Simulation summary

## ScBSe3 (I-4m2), (100) surface plane, film 7.2 angstroms in thickness
DFT-LDA results
work function: 5.79 eV

## Ga (Cmce), (001) surface plane, film 9.0 angstroms in thickness
rSCAN results
work function: 4.28 eV
lab value: Ga (orthorhombic, Cmce): work function 4.2 eV

## CrNbC2 (P-6m2), (11-20) surface plane, film 4.4 angstroms in thickness
r2SCAN meta-GGA results
remark: doubtful
work function: 3.95 eV

## tetragonal MoGe2, (101) surface plane, film 9.3 angstroms in thickness
DFT (PBE) results
work function: 4.76 eV

## CaSi, (001) film, about 10 Å thick, with Ba for the outermost Ca
DFT (PBE) results
work function: 2.17 eV

## CaGaN (P4/nmm), (100) surface plane, film 5.3 angstroms in thickness
DFT (PBEsol) results
remark: doubtful
work function: 3.79 eV

## ZrTi2N3 (Immm), (001) surface, 9.3 Å film
DFT (PBEsol) results
work function: 3.45 eV

## WTiC2 (R-3m), (11-20) surface, 4.6 Å film
DFT (PBEsol) results
work function: 4.32 eV

## WMo (Cmmm), (010) surface plane, film 4.5 angstroms in thickness
DFT (PBE) results
work function: 4.52 eV

## HfSiS (P4/nmm), (100) surface plane, film 3.5 angstroms in thickness
RPBE results
work function: 4.43 eV

## WC-type MoP, (11-20) surface plane, film 6.5 angstroms in thickness
DFT (PBE) results
work function: 4.55 eV

## ScAg, (110) surface slab, approximately 12 Å thick
DFT (PBEsol) results
work function: 3.69 eV

## CoB, (010) surface slab, approximately 11 Å thick
rSCAN results
work function: 5.21 eV

## Ti3Pb (P63/mmc), (0001) surface plane, film 9.5 angstroms in thickness
r2SCAN+rVV10 results
work function: 4.32 eV

## beta-SbO2 (C2/c), (001) surface, 9.2 Å film
PW91 results
work function: 5.12 eV

## Ti2HfCN2 (Imm2), (010) surface plane, film 6.5 angstroms in thickness
DFT (PBE) results
work function: 2.82 eV

## SiC (P63/mmc), (10-10) surface plane, film 7.5 angstroms in thickness
DFT (PBE) results
work function: 6.02 eV
lab value: SiC (phase not stated): work function 3.5 eV (thermionic emission)

## Ru3Rh4 (C2/m), (100) surface, 8.9 Å film
DFT (PBE) results
work function: 4.70 eV

## TiVO4 (Cmmm), (010) surface plane, film 9.9 angstroms in thickness
DFT (PBEsol) results
work function: 5.32 eV

## RbFe2As2 (I4/mmm), (101) surface plane, film 7.2 angstroms in thickness
DFT (PBEsol) results
work function: 3.80 eV

## PdNi5 (P2/m), (001) surface plane, film 12.2 angstroms in thickness
DFT (PBEsol) results
work function: 5.19 eV

## RuCoNiAl (F-43m), (110) surface plane, film 6.1 angstroms in thickness
DFT (PBEsol) results
work function: 4.89 eV

## NiZnSn2, (10-10) surface slab, approximately 7 Å thick
MS2 results
work function: 4.30 eV

## rhombohedral graphite (C) (R-3m), sheet, 4 layers
HSE06 hybrid DFT results
work function: 4.31 eV
lab value: C (P63/mmc): work function 4.8 eV (film, 7 layers, Kelvin probe force microscopy in ultra-high vacuum)

## trigonal Te (P3221), (10-11) surface, 5.3 Å film
HSE06+D3(BJ) results
work function: 4.80 eV
lab value: Te (P3121): work function 4.73 eV (thermal work function)

## MoCrSi2 (P21), (001) surface plane, film 9.4 angstroms in thickness
DFT-LDA results
work function: 4.11 eV

## CoNi2Si6 (P-3m1), (10-10) surface plane, film 9.9 angstroms in thickness
DFT-LDA results
work function: 4.92 eV

## Mo2CoS4 (C2/m), (110) surface plane, film 9.2 angstroms in thickness
r2SCAN meta-GGA results
work function: 4.90 eV

## Nb2CS2 (R-3m), sheet, 2 layers
r2SCAN+D3(BJ) results
remark: doubtful
work function: 5.73 eV

## PtNiGeSi (Pmc21), (010) surface, 11.8 Å film
DFT (PBE) results
work function: 4.67 eV

## orthorhombic PtSi, (010) surface plane, film 7.3 angstroms in thickness
DFT (PBE) results
work function: 4.87 eV
lab value: PtSi (Pnma): work function 5.4 eV (approximate mid-value of reported values)

## tetragonal LaC2 (I4/mmm), (110) surface, 16.5 Å film
optB88-vdW results
work function: 2.40 eV